Simulation summary

NbMn2 (space group P63/mmc)
functional: PBE+D3
a-axis lattice constant: 4.769 Å
length of lattice vector c: 7.838 Å
experimental value: a = 4.87, c = 7.97 Å (C14)

1T-VSe2 (space group P-3m1)
functional: GGA-PBE
a-axis lattice constant: 3.341 Å
length of lattice vector c: 7.054 Å
experimental value: a = 3.361, c = 6.101 Å (X-ray diffraction)